Simulation summary

DFT (PBE) predicts that Hf3ZrO8 in No. 121 (+1% biaxial strain in the (001) plane) has an energy relative to the unstrained cell of 3.669 meV/atom and a mean in-plane stress, positive in tension of 5.462 GPa.
DFT (PBE) gives FeCoPd in No. 44 (remark: doubtful: it includes the strain energy of another functional's geometry) a formation energy of 0.06 eV/atom.
In the lab, K3Sb (Fm-3m) at ambient pressure shows a volume of 38.29 Å³/atom (diffraction). MACE-MPA-0 (machine-learned potential) gives cubic K3Sb in Fm-3m (at 1.5 GPa) a volume of 34.4 Å³/atom.
In experiments on CoPd (alloy, Fm-3m), the ordered moment is 2 μB (for Co, neutron diffuse scattering). DFT (PBEsol) gives L10 CoPd a density of states within about 0.2 eV of the Fermi level of 1.209 states/eV per atom, a mean Fermi velocity of 3.368 10⁵ m/s, a spin polarisation near the Fermi level of -75.52 % and a largest spin moment on one atom of 1.883 μB.
r2SCAN meta-GGA predicts that Ge2V2O5 in No. 164 has a net magnetic moment of 0.26 μB/atom.
DFT (PBE) gives CaZnNI in No. 160 a density of 5.154 g/cm³, a mean distance to the nearest neighbour of 2.525 Å, a lattice constant a of 3.657 Å, a lattice constant c of 20.57 Å and a mean distance from the Ca site to its 3 nearest neighbours of 2.473 Å.
PBE+U gives CoNiO3 in No. 148 (-4.5% biaxial strain in the (0001) plane) a largest spin moment on one atom of 1.655 μB.
RPBE predicts that Mo2SiGe3 in No. 38 has a density of states within about 0.2 eV of the Fermi level of 0.209 states/eV per atom.